Q: What does DFT (PBE) give for Au1 In1 Li4 Sn2 (R-3m, #166)?
A: The V/N is 18.4 Å3/atom.

Task: estimate the DFT-LDA result for Ge1 Si1 Ta1 Ti1 (Pmmm, #47).
Answer: density of electronic states g(E) within roughly 0.2 eV on either side of the Fermi level 0.483 states/eV per atom

Task: estimate the DFT (PBEsol) result for a 2D sheet of Mo1 Se1 Te1 (+1.2% biaxial strain in its plane).
Answer: ionization potential (IP) 5.13 eV

Q: What does r2SCAN+rVV10 give for In1 O2 Ta1 (P-6m2, #187)?
A: The V/N is 13.5 Å3/atom.

Q: What does DFT-LDA give for Hf1 O8 Zr3 (Pmm2, #25)?
A: The lattice constant a is 3.554 Å, the length of lattice vector b is 7.107 Å, the lattice parameter c is 5.105 Å, the density is 7.471 g cm⁻³ and the average distance from each atom to its closest neighbor is 2.067 Å.

Task: estimate the DFT (PBE) result for Hg5 Se2 Te3 (C2, #5) (+3% biaxial strain in the (001) plane).
Answer: maximum distance from Hg to its first-shell neighbors 2.915 Å and lattice strain Δd/d0 of the (001) planes -3.486 %

Q: What does DFT (PBE) give for Co1 In1 Ru1 Ta1 (P4mm, #99)?
A: The resistivity–mean free path product in the basal plane is 15.47 10⁻¹⁶ Ω m².

Task: estimate the r2SCAN+rVV10 result for WMoO6 (P21/m) (remark: doubtful: it includes the strain energy of another functional's geometry).
Answer: formation energy per atom -2.18 eV per atom

Task: estimate the DFT (PBEsol) result for Ge3Si2C3 (Pm).
Answer: V/N 13.8 Å3/atom

Q: What does PBE+U give for NdHoNi2O6 (P4/mmm)?
A: The formation energy per atom is -2.32 eV per atom.

Q: What does r2SCAN meta-GGA give for B2 C3 Th3 (P2/m, #10) (-2% uniaxial strain along [001])?
A: The lattice constant a is 3.762 Å, the length of lattice vector b is 3.803 Å, the lattice parameter c is 9.063 Å, the density is 9.784 g cm⁻³, the average distance from each atom to its closest neighbor is 2.051 Å and the shortest Th nearest-neighbour distance is 2.459 Å.
Experiment gives B2 C3 Th3 (P2/m) a = 3.703 Å (single crystal, single-crystal X-ray diffraction, on the paper's own axes). Experiment gives unstrained B2 C3 Th3 (P2/m) a density of 9.94 g/cm³ (from unit cell).

Q: What does PET-MAD-S 1.6 (machine-learned potential) give for LaIn2Sn (P4/mmm)?
A: The formation energy per atom is -0.62 eV per atom.

Task: estimate the WC result for Ir1 Na4 O6 Ru1 (C2, #5).
Answer: net magnetic moment μ 0.25 μ_B/atom

Q: What does DFT-LDA give for MgCdSn2Se4 (P2/m)?
A: The formation energy per atom is -0.68 eV per atom.

Q: What does DFT (PBE) give for tetragonal potassium niobium oxide (-2.4% biaxial strain in the (001) plane) (remark: without LO-TO splitting)?
A: The top zone-centre optical mode is 810 cm-1.
Measurements on unstrained KNbO3 (orthorhombic perovskite, Amm2) find a highest zone-centre phonon of 600 cm⁻¹ (ceramic, 300 K, Raman).

Task: estimate the HSE06@PBE result for Cd3 S2 Se2 Zn1 (Pm, #6).
Answer: calculated energy band gap 1.45 eV